Simulation summary

aluminum indium gallium nitride (AlIn2GaN4) in Cm
functional: revPBE+D3(BJ)
remark: doubtful: it includes the strain energy of another functional's geometry
energy of mixing from In3GaN4 and Al3GaN4 in the Pm structure: 40.94 meV/atom

strontium calcium fluoride (Sr2CaF6) in P-3m1, (11-20) face, slab thickness = 3.9 Å
functional: LDA
electron affinity: 1.39 eV

BiSnSbTe4, freestanding sheet
functional: PBE
ionization energy: 5.09 eV

Sc2SeTe2 in R-3m, freestanding sheet, layer number N = 1
functional: LDA
ionization energy: 5.31 eV

ZrSnS2Se2 in Pm
functional: LDA
density of states within about 0.2 eV of the Fermi level: 0.197 states/eV per atom

1T-chromium ditelluride, selenium incorporated on the tellurium sublattice, 1-in-18 replacement
functional: LDA
density of states within about 0.4 eV of the Fermi level: 0.498 states/eV per atom
spin polarisation near the Fermi level: 44.64 %
net spin moment of the cell: 21.84 μB
largest spin moment on one atom: 3.055 μB

fergusonite YNbO4 in C2/c
functional: LDA
remark: doubtful: it includes the strain energy of another functional's geometry
energy of formation: -3.53 eV/atom

niobium vanadium selenide (NbV3Se8) in C2/m
functional: optB88-vdW
density of states within about 0.4 eV of the Fermi level: 0.599 states/eV per atom
spin polarisation near the Fermi level: 54.67 %
largest spin moment on one atom: 1.474 μB

GaAl4As5 in I-4, neutral Ga-on-Al antisite, 30-atom cell, from the pure elements
functional: PBEsol
defect formation energy: 0.25 eV

yttrium oxytelluride (Y2O2Te) in I4/mmm
functional: PBE
volume: 19.4 Å³/atom

titanium tantalum niobium carbide (TiTaNbC3) in P3m1, tin incorporated on the tantalum sublattice, 1-in-4 replacement
functional: LDA
density of states within about 0.4 eV of the Fermi level: 0.307 states/eV per atom

ordered Sc0.25In0.75N in P-43m
functional: PBEsol
computed widest gap near the Fermi level: 1.108 eV
computed gap between filled and empty levels: 1.108 eV

ordered Ga2Te2.5S0.5 in P1
functional: PET-OMAD-S (machine-learned potential)
transverse speed of sound in a polycrystal: 1.892 km/s
elastic Debye temperature: 202.1 K

AlIn2P2Sb in Imm2, (010) face, slab thickness = 4.2 Å
functional: PET-OMat-S (machine-learned potential)
surface energy: 0.44 J/m2

boron nitride (BN) in P-6m2, freestanding sheet, layer count 3
functional: HSEsol
computed band gap: 5.67 eV
lab value: BN (P-6m2): optical gap 5.83 eV (film, 1 layer, UV-vis absorption)

intermetallic MgY2 in R32, neutral antisite magnesium on the yttrium sublattice (next to 6 Mg and 6 Y), simulation box of 24 atoms
functional: PBEsol
mean outward shift of the defect site's first shell of neighbours: -0.018 Å
largest shift of a host atom: 0.053 Å

ordered AlSb0.25As0.75 in P-43m
functional: MACE-MPA-0 (machine-learned potential)
shear modulus (Hill average): 30.44 GPa
Young's modulus (Hill average): 79.80 GPa
highest zone-centre vibration of the computed cell: 328.0 cm⁻¹
energy of mixing from AlAs and AlSb in the F-43m structure: 27.98 meV/atom
Poisson's ratio (Hill average): 0.311
Vickers hardness (empirical estimate): 4.596 GPa

cotunnite-type calcium dihydride in Pnma, (010) face, slab thickness = 7.1 Å
functional: SCAN
ionization energy: 4.60 eV

tin zinc oxide (Sn3ZnO4) in Pmm2
functional: PBE0@PBE
computed smallest direct gap: 3.032 eV

TiSiO4 in Cmmm, F substituting for O (next to 2 Si and 1 Ti), 6.25% F
functional: PBE
lattice constant a: 6.236 Å
lattice constant b: 6.427 Å
lattice constant c: 2.813 Å
mean distance from the doped site to its 3 nearest neighbours: 2.080 Å
change in volume per atom: 0.886 %

GeSi3O8 in C2, N substituting for O (site 2 of 4), 12.5% N
functional: PBE
lattice constant a: 7.323 Å
lattice constant b: 7.331 Å
lattice constant c: 7.037 Å
mean distance from the doped site to its 2 nearest neighbours: 1.781 Å
change in volume per atom: 2.408 %

S in Cmmm, (001) surface, 12.9 Å film
functional: PBE+D3(BJ)
density of states within about 0.2 eV of the Fermi level: 0.496 states/eV per atom

wurtzite AlN in P63mc, (10-10) surface, 10.8 Å film
functional: revTPSS
remark: doubtful: it includes the strain energy of another functional's geometry
surface energy: 2.31 J/m2

germanium(II) telluride (GeTe), slab model of the (100) surface, thickness ≈ 12 Å
functional: PBEsol
ionization energy: 4.15 eV